Simulation summary

PdZnAl (space group F-43m) by GGA-PBE → formation energy -0.44 eV per atom
hexagonal gallium telluride (space group P63/mmc) by PBE+D3(BJ) → volume 30.0 Å³ per atom [experiment: GaTe (C2/m): volume = 29.94 Å³/atom (diffraction)]
Li2NbBiO6 (space group R-3), +2.25% biaxial (0001) strain at constant perpendicular cell length by GGA-PBE → hole mass (harmonic mean over directions) 2.324 m_e, energy relative to the unstrained cell 8.589 meV/atom, mean in-plane stress, positive in tension 5.490 GPa
MoSSe, two-dimensional crystal, biaxial in-plane strain ε = +2% by SevenNet-0 (machine-learned potential) → lowest optical phonon at the zone centre (negative if imaginary) 149.2 cm⁻¹
Sb2MnFeO6 (space group R3), +3% uniaxial deformation along [0001] by SevenNet-l3i5 (machine-learned potential) → volume 13.6 Å³ per atom
Ag3Sn (space group Pm-3m) by GGA-PBEsol (remark: without LO-TO splitting) → highest zone-center phonon frequency 150 cm⁻¹
SnGeSe2 (space group Cmc21), (100) in-plane biaxial strain of +0.8% by GLLB-SC → calculated band gap 0.52 eV
ZrHf3Si2Ge2 (space group Pm) by revPBE → formation energy -0.71 eV per atom
Ga3As2Sb (space group Pm) by r2SCAN0 (remark: doubtful: the step to a band edge, which was taken from another method's bands, may not hold here) → calculated band gap 0.00 eV
CuAu-ordered GaAlAs2 (space group P-4m2), (001) in-plane biaxial strain of -1% by GGA-PBEsol (remark: without LO-TO splitting) → highest zone-center phonon frequency 373 cm⁻¹
Ti3In (space group Pm-3m) by LDA (remark: without LO-TO splitting) → highest zone-center phonon frequency 252 cm⁻¹
Re2S3Se (space group Pm) by r2SCAN+rVV10 → density of states within about 0.4 eV of the Fermi level 0.272 states/eV per atom
MgYGaO4 (space group I4mm) by MACE-MPA-0+D3(BJ) (machine-learned potential) (remark: without LO-TO splitting) → highest zone-center phonon frequency 758 cm⁻¹
HfO2 (space group P42/nmc), -1.5% biaxial strain in the (001) plane, other dimensions held by GGA-PBEsol → hole mass (harmonic mean over directions) 1.125 m_e, energy relative to the unstrained cell 10.67 meV/atom, mean in-plane stress, positive in tension -10.38 GPa
Hf2TiNbO8 (space group P1) by GGA-PBEsol → formation energy -3.27 eV per atom
Mg3Al (space group Pm-3m) by MACE-MPA-0 (machine-learned potential) → volume 21.0 Å³ per atom